Simulation summary

G0W0 with the Wannier-Mott model (from r2SCAN) predicts that Mg₂IrH₅ [Cmcm, No. 63] (remark: with the Wannier-Mott model standing in for that equation) has a calculated optical energy gap from BSE on top of G0W0 of 1.45 eV. Measurements on Ca2MgSi2O7 (P-421m) find an optical gap of 7.0 eV (roughly, between 10 K and room temperature, from the excitation spectra of Eu²⁺). G0W0 with the Bethe-Salpeter equation (from r2SCAN) gives Ca₂MgSi₂O₇ [P2₁/c, No. 14] a calculated optical energy gap from BSE on top of G0W0 of 7.21 eV, a lowest direct exciton energy (G0W0+BSE) of 7.21 eV and a calculated exciton binding energy included in the optical gap of 0.71 eV. G0W0 with the Bethe-Salpeter equation (from r2SCAN) gives Na₂ZrWN₄ [I-4, No. 82] (remark: estimated for the indirect exciton, with the direct one at 3.49 eV) a calculated optical energy gap from BSE on top of G0W0 of 3.39 eV. G0W0 with the Bethe-Salpeter equation (from r2SCAN) gives RbGeH₃ [P2₁/m, No. 11] (remark: estimated for the indirect exciton, with the direct one at 3.95 eV) a calculated optical energy gap from BSE on top of G0W0 of 3.86 eV. G0W0 with the Bethe-Salpeter equation (from r2SCAN) predicts that LiAlS₂ [I-42d, No. 122] has a calculated optical energy gap from BSE on top of G0W0 of 5.27 eV, a lowest direct exciton energy (G0W0+BSE) of 5.27 eV and a calculated exciton binding energy included in the optical gap of 0.28 eV. G0W0 with the Bethe-Salpeter equation (from r2SCAN) gives jervisite (NaScSi₂O₆) a calculated optical energy gap from BSE on top of G0W0 of 7.10 eV, a lowest direct exciton energy (G0W0+BSE) of 7.10 eV and a calculated exciton binding energy included in the optical gap of 1.60 eV. As measured, KTaO3 (Fd-3m) has a band gap of 4.6 eV (powder). G0W0 with the Bethe-Salpeter equation (from r2SCAN) predicts that KTaO₃ [Fd-3m, No. 227] (remark: estimated for the indirect exciton, with the direct one at 5.04 eV) has a calculated optical energy gap from BSE on top of G0W0 of 4.68 eV. G0W0 with the Bethe-Salpeter equation (from r2SCAN) predicts that KBrO3 [R3m] has a calculated optical energy gap from BSE on top of G0W0 of 5.54 eV, a lowest direct exciton energy (G0W0+BSE) of 5.54 eV and a calculated exciton binding energy included in the optical gap of 1.34 eV. G0W0 with the Bethe-Salpeter equation (from r2SCAN) gives Cs2GeCl6 [Fm-3m] a calculated optical energy gap from BSE on top of G0W0 of 3.72 eV, a lowest direct exciton energy (G0W0+BSE) of 3.72 eV and a calculated exciton binding energy included in the optical gap of 1.30 eV. Measurements on CsSnCl3 (Pm-3m) find a band gap of 2.83 eV (cubic perovskite, powder, 300 K, UV-visible diffuse reflectance). G0W0 with the Wannier-Mott model (from r2SCAN) predicts that cubic CsSnCl₃ (remark: with the binding by the Wannier-Mott model) has a calculated optical energy gap from BSE on top of G0W0 of 1.84 eV. G0W0 with the Bethe-Salpeter equation (from r2SCAN) predicts that SnHPO4 [P21/c] has a calculated optical energy gap from BSE on top of G0W0 of 5.15 eV, a lowest direct exciton energy (G0W0+BSE) of 5.15 eV and a calculated exciton binding energy included in the optical gap of 0.56 eV. G0W0 with the Bethe-Salpeter equation (from r2SCAN) predicts that RbLiBeF₄ [P6₃, No. 173] has a calculated optical energy gap from BSE on top of G0W0 of 10.27 eV, a lowest direct exciton energy (G0W0+BSE) of 10.32 eV and a calculated exciton binding energy included in the optical gap of 1.80 eV. G0W0 with the Bethe-Salpeter equation (from r2SCAN) predicts that LiBeBO3 [Cc] (remark: estimated for the indirect exciton, with the direct one at 10.61 eV) has a calculated optical energy gap from BSE on top of G0W0 of 10.35 eV. G0W0 with the Bethe-Salpeter equation (from r2SCAN) gives Cs₂HfF₆ [P-3m1, No. 164] a calculated optical energy gap from BSE on top of G0W0 of 9.32 eV, a lowest direct exciton energy (G0W0+BSE) of 9.32 eV and a calculated exciton binding energy included in the optical gap of 2.51 eV. When BaZrN2 (P4/nmm) is measured, the band gap is 1.97 eV (polycrystal, optical absorption edge). G0W0 with the Wannier-Mott model (from r2SCAN) predicts that BaZrN2 [P4/nmm] (remark: with the Wannier-Mott model standing in for that equation) has a calculated optical energy gap from BSE on top of G0W0 of 2.12 eV. G0W0 with the Bethe-Salpeter equation (from r2SCAN) gives CsK2Ho(PO4)2 [P-3m1] (remark: estimated for the indirect exciton, with the direct one at 7.56 eV; 4f levels left out) a calculated optical energy gap from BSE on top of G0W0 of 7.40 eV.